Computed values

## Ge$_2$O$_6$TiZr (space group #160), under uniaxial strain of -2.4% in the [0001] direction
PBEsol results
lattice parameter a: 5.660 Å
c: 13.92 Å
D$_{calc}$: 4.906 g/cm^3
⟨d$_{NN}$⟩: 1.945 Å
shortest Zr–neighbor distance in the first coordination shell: 1.981 Å
maximum distance from Zr to its first-shell neighbors: 2.218 Å

## GeO$_6$Si$_2$ (space group #5), shear strain of +3% between the [100] and [010] directions
PBE results
remark: doubtful
direction-averaged hole mass m$_h$ (harmonic mean): 3.468 m_e

## Cs$_3$H$_4$Na (space group #47)
LDA results
softest optical mode frequency at q = 0 (negative if unstable): -360.3 cm⁻¹

## Ga2PAs (space group Cm), on the lattice of In2PAs
r2SCAN results
⟨d$_{NN}$⟩: 2.579 Å
Ga-site bond length averaged over the 4 nearest neighbours: 2.601 Å

## InN$_2$Sc (space group #166), ε$_{biax}$ = -2.4% in the (0001) plane
PET-OMat-S (machine-learned potential) results
remark: without LO-TO splitting
highest optical phonon frequency at Γ: 578 cm⁻¹

## Mg$_5$O$_8$Zn$_3$ (space group #160), ε$_{biax}$ = +1% in the (0001) plane
SevenNet-0 (machine-learned potential) results
energy relative to the unstrained structure: 2.020 meV per atom
average in-plane stress (tensile positive): 3.225 GPa

## NbZrO4 (space group P-4m2), -1.5% biaxial strain in the (110) plane, other dimensions held
PBE results
calculated energy band gap: 0.00 eV

## BiGa$_2$O$_6$Sc (space group #146)
PBE results
bulk modulus B: 134 GPa

## LuNi$_5$ (space group #191), shear strain of +1.12% between the [0001] and [11$\bar{2}$0] directions
RPBE results
electronic density of states near the Fermi level (within about 0.2 eV): 0.995 states/eV per atom
spin polarization near the Fermi level: -40.16 %
maximum atom-resolved spin moment: 0.390 Bohr magnetons

## In3GaTeSe3 (space group P3m1), +2.4% biaxial strain in the (0001) plane, other dimensions held
PBE+D3(BJ) results
⟨d$_{NN}$⟩: 2.677 Å
shortest Te–neighbor distance in the first coordination shell: 2.811 Å
maximum distance from Te to its first-shell neighbors: 2.813 Å

## InNbS$_4$ (space group #65), external pressure of 2 GPa
PBE results
maximum distance from In to its first-shell neighbors: 2.515 Å
ΔV/V: -3.285 %

## Pb$_2$S$_3$Zn (space group #156)
PBE results
electron effective mass m*: 0.56 m_e

## Cu$_4$In$_3$Sn (space group #25), under uniaxial strain of +1.2% in the [001] direction
r2SCAN results
maximum distance from Sn to its first-shell neighbors: 2.803 Å
average strain perpendicular to the loading direction: -0.403 %

## Ge (space group #96), under uniaxial strain of +2.4% in the [110] direction
Tersoff (force field) results
softest optical mode frequency at q = 0 (negative if unstable): 53.82 cm⁻¹

## RhCo (space group P-6m2), +1.5% biaxial strain in the (11-20) plane, other dimensions held
PBE results
DOS at E$_F$: 1.003 states/eV per atom
Fermi-surface average of v$_F$: 3.758 10⁵ m/s
spin polarization near the Fermi level: -39.01 %
maximum atom-resolved spin moment: 1.989 Bohr magnetons
energy relative to the unstrained structure: 9.296 meV per atom
average in-plane stress (tensile positive): 7.509 GPa

## infinite-layer CaCuO$_2$
AM05 results
V/N: 11.6 A^3/atom

## AsBiGa$_2$ (space group #160)
r2SCAN+D3(BJ) results
electronic density of states near the Fermi level (within about 0.2 eV): 0.071 states/eV per atom

## K2Hg2AsSb (space group P-6m2)
MACE-MPA-0+D3(BJ) (machine-learned potential) results
V/N: 31.1 A^3/atom

## wurtzite AlSb (space group #186), shear strain of +4.5% between the [11$\bar{2}$0] and [0001] directions
PBE results
remark: doubtful
one-third of the trace of the high-frequency dielectric tensor: 11.88
experiment: unstrained AlSb (cubic, F-43m): electronic permittivity = 10.24

## rock-salt SrS (space group Fm-3m)
PET-OMat-S (machine-learned potential) results
V/N: 27.9 A^3/atom
experiment: volume = 27.14 Å³/atom (diffraction)

## AlAs
PBE results
calculated minimum direct energy gap: 1.765 eV
experiment: smallest direct gap = 3.0 eV (approximate)

## B2 LuAu (space group Pm-3m), -2% biaxial strain in the (111) plane
r2SCAN results
electronic density of states near the Fermi level (within about 0.2 eV): 0.452 states/eV per atom
Fermi-surface average of v$_F$: 7.843 10⁵ m/s
energy relative to the unstrained structure: 10.19 meV per atom
average in-plane stress (tensile positive): -3.494 GPa

## AgLiTa2O6 (space group Cmmm), on the lattice of NaLiTa2O6
rSCAN results
calculated minimum direct energy gap: 1.885 eV

## In2AlGaO6 (space group Cm)
PBE0@PBE results
calculated minimum direct energy gap: 4.625 eV

## B$_2$Mn (space group #191)
CHGNet 0.3.0 (machine-learned potential) results
remark: not the ground state; without LO-TO splitting
highest optical phonon frequency at Γ: 706 cm⁻¹

## alpha-CdO$_4$S, ε$_{biax}$ = +1% in the (100) plane
HSE06@PBE results
calculated energy band gap: 4.89 eV

## C$_2$SiTa (space group #186)
PW91 results
electronic density of states near the Fermi level (within about 0.2 eV): 0.371 states/eV per atom

## Ga$_3$InN$_4$ (space group #156)
revPBE+D3(BJ) results
calculated energy band gap: 0.76 eV
experiment: Ga3InN4 (alloy, P63mc): band gap = 2.55 eV (film, 105 nm, 295 K, optical transmission)

## 211 MAX phase AlCNb$_2$, ε$_{biax}$ = -1% in the (11$\bar{2}$0) plane
PBE results
electronic density of states near the Fermi level (within about 0.2 eV): 0.388 states/eV per atom

## Ga$_3$InS$_2$Se$_2$ (space group #156), external pressure of 3 GPa
PBE+D3(BJ) results
remark: doubtful
electron effective mass m*: 0.14 m_e

## CdI2-type HfS$_2$, under uniaxial strain of -2% in the [1$\bar{1}$00] direction
MACE-MPA-0+D3(BJ) (machine-learned potential) results
V/N: 21.3 A^3/atom

## ZnCdB4H16 (space group Cmm2)
HSE06 results
calculated minimum direct energy gap: 5.023 eV